{"compound": "ordered MoS0.5Se0.5Te", "space_group": "No. 160", "system": "(0001) in-plane biaxial strain of -1.2%", "method": "rVV10", "mean atomic volume [Å³ per atom]": 22.5}
{"compound": "Cu3In", "space_group": "No. 221", "method": "DFT (PBEsol)", "remark": "without LO-TO splitting", "highest-frequency Γ mode without LO–TO splitting [cm-1]": 213}
{"compound": "Cs2TiIBr4Cl", "space_group": "I4mm", "method": "r2SCAN+D3(BJ)-ATM", "mean atomic volume [Å³ per atom]": 35.2}
{"compound": "BaCu2O2", "space_group": "I41/amd", "measured": "volume 16.48 Å³/atom (diffraction)", "method": "DFT (PBEsol)", "mean atomic volume [Å³ per atom]": 16.0}